1. PtHfTeSe6 (space group P2_1/m): r2SCAN+rVV10 formation energy per atom -0.65 eV atom⁻¹
2. MgV2O6 (space group C2/m): HSE06 theoretical lowest direct bandgap 4.05 eV
3. FeCN3H6Se2 (space group P-1): r2SCAN+rVV10 formation energy per atom -0.33 eV atom⁻¹
4. CsRuClO6 (space group C2): r2SCAN theoretical energy band gap 1.03 eV
5. Ba3RhSe5 (space group C2/m): r2SCAN cell volume per atom 30.7 Å3/atom
6. Ni6GeSi (space group P4/mmm): r2SCAN theoretical energy band gap 0.00 eV
7. Ba3Sc4O9 (space group R-3), (01-12) surface plane, another cut: r2SCAN surface energy 0.95 J m⁻²
8. FeF3 (space group Pmma): r2SCAN+U cell volume per atom 12.7 Å3/atom [lab value: FeF3 (R-3c): volume 12.98 Å³/atom (diffraction)]